r²SCAN gives Cd substituting for Al in CuAlSTe [I212121] (1 in 8) a substitution energy of 1.02 eV.

r²SCAN gives Hf4InC2As [P-6m2] an electronic density of states near the Fermi level (within about 0.4 eV) of 0.360 states/eV per atom.

r2SCAN+rVV10 gives the (11-20) surface of Ni3Ag3Sn2 [R-3m] (10.9 Å film) an electronic density of states near the Fermi level (within about 0.2 eV) of 0.477 states/eV per atom.

PBEsol gives Pt$_5$P$_2$(001) surface [C2/c, no. 15] (3.7 Å slab) (remark: doubtful) an electronic density of states near the Fermi level (within about 0.2 eV) of 0.534 states/eV per atom.

r2SCAN+SOC predicts that a neutral lanthanum vacancy defect (VLa) (next to 4 As and 2 Se) in La$_4$As$_3$Se [P2/c, no. 13] (32-atom supercell, referenced to the pure elements) (remark: doubtful: it includes the strain energy of another functional's geometry) has a defect formation energy of 4.57 eV.

r²SCAN gives neutral copper on the arsenic site (CuAs) in Pd$_2$CuAs [Fm-3m, no. 225] (periodic cell with 32 atoms) an electronic density of states near the Fermi level (within about 0.4 eV) of 0.431 states/eV per atom.

r²SCAN gives ZrPtGa$_2$(001) surface [Pnma, no. 62] (4.9 Å slab) a calculated band gap of 0.00 eV.

In experiments on Cs2TeCl6 (Fm-3m), the optical gap is 3.15 eV (powder, 300 K, UV-vis absorption). PBE0@PBE gives vacancy-ordered double perovskite Cs2TeCl6 [Fm-3m] a calculated largest E$_g$ near the Fermi energy of 4.203 eV and a calculated occupied-unoccupied gap of 4.203 eV.

PBEsol predicts that a substitutional ruthenium impurity at the titanium site (Ru$_\text{Ti}$) in Ti$_2$NbVO$_8$ [Immm, no. 71] (on 1 of 8 sublattice sites) has a substitution energy of 5.62 eV.

HSE06 gives the (100) surface of CaPt2Ga2 [I4/mmm] (6.1 Å film) (remark: doubtful) an electronic density of states near the Fermi level (within about 0.2 eV) of 0.269 states/eV per atom.

HSE06 predicts that a substitutional tin impurity at the aluminum site (SnAl) in Ca$_2$MnAlO$_5$ [Cm, no. 8] (on 1 of 4 sublattice sites) has a total magnetization of the cell of 17 μB and a highest spin moment of any atom of 3.733 μB.

PBEsol gives the (10-10) surface of Ag2CrO2 [P-3m1] (5.0 Å film) a net magnetic moment μ of 0.52 Bohr magnetons per atom.

PBEsol gives Ag$_2$RhAu [Cmmm, no. 65] a mean atomic volume of 15.9 Å3/atom.

PBEsol predicts that NaOsO$_3$(100) surface [Pnma, no. 62] (8.0 Å slab) has a γ$_{surf}$ of 1.28 J m⁻².

HSEsol+SOC predicts that ThNiPb [F-43m, no. 216] (remark: doubtful: the gap is so narrow that the bands may be crossed or inverted) has a calculated band gap of 0.04 eV.

MACE-MPA-0 (machine-learned potential) predicts that Mg$_4$IrCu$_2$ [R-3m, no. 166] has a VRH shear modulus G of 27.30 GPa, a Hill-averaged Young's modulus of 71.26 GPa, an elastic modulus C$_{11}$ of 106.9 GPa, an elastic modulus C$_{12}$ of 65.22 GPa, an elastic modulus C$_{13}$ of 26.84 GPa and an elastic modulus C$_{33}$ of 103.2 GPa.